Simulation summary

crystal & space group & system & lab value & method & remark & result \\
\hline
GaAl4As4P & R3m & - & - & rSCAN & doubtful: it includes the strain energy of another functional's geometry & energy of formation -0.62 eV per atom \\
Ga7N6As & R3m & - & - & PET-OMAD-S (machine-learned potential) & without LO-TO splitting & top optical phonon 683 cm⁻¹ \\
ScTaCd2As2 & F222 & at the lattice parameters of ScTaGa2As2 & - & r2SCAN meta-GGA & - & density of states within about 0.2 eV of the Fermi level 0.651 states/eV per atom \\
copper diselenite (CuSe2O5) & C2/c & +0.75% (010) biaxial strain & - & r2SCAN+D3(BJ) & not the ground state & net moment 0.12 μB per atom \\
NaNCO & R3m & [0001] axis strained uniaxially by +2.4% & unstrained NaNCO (F5_1 type, R3m): density 1.937 g/cm³; unstrained NaNCO (R3m): a = 3.576, c = 15.1 Å & DFT (PBE) & - & lattice constant a 3.652 Å; lattice constant c 15.56 Å; density 1.802 g/cm³; mean distance to the nearest neighbour 1.526 Å; shortest distance from N to its first shell of neighbours 1.195 Å; longest distance from N to its first shell of neighbours 1.195 Å \\
WMoSe4 & P-6m2 & biaxially strained by +2.4% in the (0001) plane, cell otherwise fixed & - & GFN1-xTB (tight binding) & - & hole mass (harmonic mean over directions) 0.619 m_e; energy relative to the unstrained cell 11.99 meV/atom; mean in-plane stress, positive in tension 3.951 GPa \\
rubidium hydroxide (RbOH) & P21/m & - & - & DFT (PBE) & - & volume 18.4 Å³ per atom \\
InAlPAs & R3m & - & - & DFT (PBE) & - & volume 24.8 Å³ per atom \\
CoNi3Si4 & R3 & biaxially strained by +2% in the (0001) plane, cell otherwise fixed & - & DFT (PBEsol) & - & density of states within about 0.2 eV of the Fermi level 0.349 states/eV per atom \\
Sc5BN6 & P3m1 & - & - & r2SCAN meta-GGA & - & volume 13.2 Å³ per atom \\
CuGaI4 & P2/m & - & - & r2SCAN+D3(BJ) & - & density 5.719 g/cm³; mean distance to the nearest neighbour 2.795 Å; lattice constant a 6.713 Å; lattice constant b 4.008 Å; lattice constant c 6.917 Å; β of the conventional cell 90.51 ° \\
Ge2Si & P3m1 & +1.5% [11-20] uniaxial strain, lateral dimensions fixed & - & DFT (PBEsol) & - & mean distance to the nearest neighbour 2.418 Å; shortest distance from Si to its first shell of neighbours 2.404 Å; longest distance from Si to its first shell of neighbours 2.437 Å \\
elemental silver (Ag) & - & [001] axis strained uniaxially by -2% & unstrained Ag (Fm-3m): volume 16.87 Å³/atom (diffraction) & PET-OMat-S (machine-learned potential) & - & volume 17.8 Å³ per atom \\
Re2Se3Te & - & sheet & - & DFT (PBEsol) & - & density of states at the Fermi level 0.275 states/eV per atom \\
L12 AuCu3 & - & - & - & AM05 & - & lowest optical phonon at the zone centre (negative if imaginary) 145.3 cm⁻¹ \\
LuGaO3 & I4/mcm & - & - & DFT (PBE) & - & mean electron mass 0.33 electron masses \\